| Formula | Symmetry | System | Functional | Remark | Highest-frequency Γ mode without LO–TO splitting [cm-1] | observed |
|---|---|---|---|---|---|---|
| ZrO2 | P42/nmc | +2% uniaxial strain along [100] | DFT-PBEsol | without LO-TO splitting | 639 | unstrained ZrO2 (tetragonal, P42/nmc): highest zone-centre phonon = 648 cm⁻¹ (powder, Raman spectroscopy) |